DFT results

Q: What does a Pourbaix diagram (r2SCAN, with tabulated energies of ions and oxides) give for UN2 (I41/acd) (pH: 7)?
A: The aqueous decomposition free energy ΔG_pbx at 0 V and pH 7 is 1.34 eV per atom, the fraction of atoms, not counting oxygen and hydrogen, that pass into solution or the gas phase at pH 7 and a potential of 0 V is 67 % and the volume of O-bearing solid corrosion products normalized to the volume of material consumed (pH 7, 0 V) is 1.1.

Q: What does a Pourbaix diagram (r2SCAN, with tabulated energies of ions and oxides) give for K2Pd3Se4 (Fmmm) (pH: 7, window: potential)?
A: The aqueous decomposition free energy ΔG_pbx at 0 V and pH 7 is 0.13 eV per atom, the fraction of atoms, not counting oxygen and hydrogen, that pass into solution or the gas phase at pH 7 and a potential of 0 V is 33 % and the volume of O-bearing solid corrosion products normalized to the volume of material consumed (pH 7, 0 V) is 0.0.

Q: What does a Pourbaix diagram (r2SCAN, with tabulated energies of ions and oxides) give for TiP2S6 (Fdd2) (pH: 7)?
A: The aqueous decomposition free energy ΔG_pbx at 0 V and pH 7 is 0.80 eV per atom, the fraction of atoms, not counting oxygen and hydrogen, that pass into solution or the gas phase at pH 7 and a potential of 0 V is 89 % and the volume of O-bearing solid corrosion products normalized to the volume of material consumed (pH 7, 0 V) is 0.1.